Simulation summary

crystal & space group & case & method & V/N [Å³/atom] & experimental value \\
\hline
Zr2Co2NiPd & C2/m & - & hybrid DFT (HSE06) & 14.4 & - \\
InGaPAs & P3m1 & (10-10) plane strained biaxially by +1.6% & PET-OMAD-S (machine-learned potential) & 24.6 & - \\
ceria (CeO2) & Fm-3m & -0.8% biaxial strain in the (001) plane & DFT (r2SCAN) & 13.2 & unstrained CeO2 (Fm-3m): volume 13.20 Å³/atom (diffraction) \\
rhombohedral Al4C3 & - & (10-10) plane strained biaxially by -2% & DFT (r2SCAN) & 11.1 & unstrained Al4C3 (R-3m): volume 11.42 Å³/atom (diffraction) \\